Computed values

Crystal & Space group & System & experimental value & Method & Remark & Result \\
\hline
Ru & Fm-3m & - & Ru (P63/mmc): shear modulus 172 GPa, Young's modulus 413.7 GPa (annealed) & DFT-PBE & - & density of states within about 0.2 eV of the Fermi level 1.113 states/eV per atom; mean Fermi velocity 6.628 10⁵ m/s; shear modulus (Hill average) 189.0 GPa; Young's modulus (Hill average) 470.8 GPa; elastic constant C11 475.0 GPa; elastic constant C12 225.1 GPa \\
L12 PdPt3 & - & shear strain of +3.6% between the [110] and [001] directions & - & DFT-PBEsol & - & computed band gap 0.0 eV \\
CrGaS2Br2 & - & ultrathin sheet & - & DFT-PBEsol & doubtful & electron affinity 5.4 eV \\
tetragonal NiO & P4/nmm & - & NiO (rocksalt, Fm-3m): band gap 4.2 eV & vdW-DF-C09 & - & computed band gap 0.0 eV \\
rhombohedral Ag2TaNbO6 & R3 & (0001) plane strained biaxially by -2% & - & DFT-PBE & - & energy relative to the unstrained cell 7.577 meV/atom; mean in-plane stress, positive in tension -4.764 GPa \\
tetragonal MgSb2O6 & P-42_1m & - & MgSb2O6 (P42/mnm): band gap 4.05 eV (powder, UV-vis diffuse reflectance) & DFT-PBE & - & computed band gap 0.0 eV \\
tetragonal HoOs2Ge2 & I4/mmm & - & - & r²SCAN+rVV10 & doubtful: it includes the strain energy of another functional's geometry & energy of formation -0.5 eV per atom \\
trigonal InAu2Sb3 & P3m1 & - & - & PET-OMAD-S (machine-learned potential) & - & bulk modulus 56 GPa \\
orthorhombic NaLi2VF8 & Cmcm & - & - & PBE+U & - & energy of formation -3.0 eV per atom \\
monoclinic Pb3Zr2SnO9 & Pm & - & - & DFT-r2SCAN & - & volume 14 Å³ per atom \\
orthorhombic TiRuIr2O8 & Pmmm & (001) plane strained biaxially by +1% & - & MACE-MPA-0 (machine-learned potential) & - & energy relative to the unstrained cell 3.381 meV/atom; mean in-plane stress, positive in tension 4.821 GPa \\
rhombohedral PbGePAs & R3m & - & - & DFT (LDA) & - & energy of formation 0.1 eV per atom \\
Re2Se3Te & P3m1 & - & - & DFT-r2SCAN & doubtful: it includes the strain energy of another functional's geometry & energy of formation 0.0 eV per atom \\
tetragonal ThBi2 & P4/nmm & pressurized to 1 GPa & ThBi2 (P4/nmm) at ambient pressure: volume 31.27 Å³/atom (diffraction) & DFT-PBEsol & - & volume 31 Å³ per atom \\
Ga3AlP4 & P-4m2 & - & - & DFT-PBE & - & elastic Debye temperature 449.0 K \\
ErNi4Ag & F-43m & -0.5% biaxial strain in the (001) plane & - & DFT-PBEsol & - & volume 13 Å³ per atom \\
CrOBr & - & sheet, on the lattice of CrOCl & - & DFT-PBEsol & - & mean distance to the nearest neighbour 2.123 Å; height between the outermost atoms 5.397 Å; mean distance from the Br site to its 2 nearest neighbours 2.441 Å \\
VZn3 & Pm-3m & - & - & DFT-r2SCAN & - & density of states within about 0.2 eV of the Fermi level 0.464 states/eV per atom; mean Fermi velocity 3.842 10⁵ m/s \\
cubic HgSn2 & Fm-3m & - & - & DFT (LDA) & doubtful & density of states within about 0.2 eV of the Fermi level 0.356 states/eV per atom; mean Fermi velocity 7.349 10⁵ m/s \\
GaBiO4 & P3121 & +3% biaxial strain in the (0001) plane & - & HSE06@PBE & - & computed band gap 2.4 eV \\
spinel Ni2GeO4 & - & (001) plane strained biaxially by +0.8% & - & DFT-PBEsol & doubtful & mean electron mass 0.71 electron masses \\
tetragonal TiTaO4 & I-4m2 & - & - & MACE-MPA-0 (machine-learned potential) & without LO-TO splitting & top optical phonon 484 cm⁻¹ \\
monoclinic LiAuO & C2/c & pressurized to 2.5 GPa & - & optB88-vdW & - & volume 13 Å³ per atom \\
trigonal Te & P3_221 & +3.6% strain applied along the [0001] axis & unstrained Te (hexagonal (trigonal) tellurium, P3121): highest zone-centre phonon 141.1 cm⁻¹ (Raman) & PBE+rVV10L & without LO-TO splitting & top optical phonon 121 cm⁻¹ \\